Calculated properties

orthorhombic lead bismuth oxyiodide (space group Cmcm, #63) | r2SCAN+rVV10 | bulk modulus: 49 GPa; vs expt.: PbBiO2I (tetragonal Sillen X, I4/mmm): bulk modulus = 43 GPa (powder, 300 K, high-pressure synchrotron XRD)
orthorhombic Ni5CuGaGe (space group Pmm2, #25) | DFT-r2SCAN | bulk modulus: 202 GPa
monoclinic Au2P3 (space group C2/m, #12) | r2SCAN+rVV10 | bulk modulus: 99 GPa
orthorhombic tantalum monoboride (space group Pnma, #62) | DFT-PBE | bulk modulus: 288 GPa; vs expt.: TaB (Cmcm): bulk modulus = 302 GPa (compression measurement)
rhombohedral LiMgNb2B6 (space group R3m, #160), no spin | DFT-r2SCAN | bulk modulus: 124 GPa
tetragonal CsCu3O4 (space group P4/mmm, #123) | r2SCAN+rVV10 | bulk modulus: 55 GPa
Sc3B2N4 (space group P-1) | DFT-r2SCAN | bulk modulus: 178 GPa
hexagonal magnesium carbonate (space group P6_3/mmc, #194) | r2SCAN+rVV10 | bulk modulus: 114 GPa; vs expt.: MgCO3 (calcite structure, R-3c): bulk modulus = 107 GPa (powder, 300 K, high-pressure energy-dispersive XRD)
trigonal Li4Mg4Ge3 (space group P-3m1, #164) | DFT-r2SCAN | bulk modulus: 48 GPa
tetragonal ThAu2Si2 (space group I4/mmm, #139) | DFT-r2SCAN | bulk modulus: 137 GPa
tetragonal Mo5B3 (space group I4/mcm, #140) | DFT-PBE | bulk modulus: 296 GPa
CsCl-type YbIr | DFT-PBE | bulk modulus: 117 GPa
hexagonal Pt6Sn2Si (space group P-62m, #189) | DFT-r2SCAN | bulk modulus: 182 GPa
CaCo3B2 (space group P6/mmm) | DFT-r2SCAN | bulk modulus: 200 GPa
tetragonal Mn4Rh3Au (space group I4/mmm, #139) | DFT-r2SCAN | bulk modulus: 164 GPa
hexagonal CdSi4P4Cl2 (space group P6_3mc, #186) | r2SCAN+rVV10 | bulk modulus: 37 GPa
orthorhombic lithium gallium selenide | DFT-r2SCAN | bulk modulus: 39 GPa
Sc4Mg4B6O5 (space group R-3m) | DFT-PBE | bulk modulus: 167 GPa
FeTiO3 (space group Cc) | r2SCAN+U | bulk modulus: 180 GPa; vs expt.: FeTiO3 (R-3): bulk modulus = 181 GPa (powder, synchrotron X-ray diffraction in a multi-anvil press)
triclinic GdRh5H4 (space group P1, #1) | DFT-r2SCAN | bulk modulus: 162 GPa
cubic perovskite potassium nickel trifluoride | DFT-r2SCAN | bulk modulus: 86 GPa; vs expt.: bulk modulus = 83.41 GPa (perovskite, 298 K, isothermal, ultrasonic pulse)
elpasolite Cs2KGaF6 | r2SCAN+rVV10 | bulk modulus: 45 GPa
monoclinic Lu2CoRhO6 (space group P2_1/c, #14) | r2SCAN+U | bulk modulus: 223 GPa
tetragonal NiBe8 (space group I4/mmm, #139) | DFT-r2SCAN | bulk modulus: 139 GPa
FeSbO4 (space group Cmmm) | r2SCAN+U | bulk modulus: 203 GPa
hexagonal Ta4Zn3 (space group P6/mmm, #191) | DFT-r2SCAN | bulk modulus: 188 GPa
TaOsGe (space group F-43m) | DFT-r2SCAN | bulk modulus: 208 GPa
tetragonal NaScSbBr (space group P4/mmm, #123), no spin | DFT-r2SCAN | bulk modulus: 40 GPa
orthorhombic Cr3MnB2 (space group Fmm2, #42) | DFT-r2SCAN | bulk modulus: 228 GPa
B1 lithium bromide | DFT-PBE | bulk modulus: 26 GPa; vs expt.: bulk modulus = 23.5 GPa (ultrasonic)
orthorhombic NiScTe (space group Pnma, #62) | DFT-r2SCAN | bulk modulus: 101 GPa
B1 sodium iodide | DFT-PBE | bulk modulus: 15 GPa; vs expt.: bulk modulus = 15 GPa (cubic, polycrystal, 293 K)